First-principles data

compound	space group	system	observed	method	remark	result
NaCl-type ScS	-	He$_\text{i}$ defect	-	r2SCAN	-	binding energy of one added He atom -2.46 eV; volume that one added He atom takes up 8.4 Å³; change of the cell's net moment with one He atom added 0.00 μB
C-type Lu$_2$O$_3$	-	-	bulk modulus 161 GPa (powder, sonic resonance), shear modulus 69.31 GPa (Mn2O3 type, polycrystal, 293 K, 96% dense, resonance), Young's modulus 204 GPa (powder, sonic resonance)	HSE06	-	bulk modulus in HSE06 159 GPa; shear modulus in HSE06 75 GPa; Young's modulus in HSE06 195 GPa
WPt intermetallic	Fd$\bar{3}$m	(111) face	-	RPBE	on the W3Pt side of (111), next to Pt and W	energy of N2's fragments side by side in RPBE -1.95 eV
BaAg2SnS4	P3121	-	-	r2SCAN	-	magnetic moment 0.00 μB/atom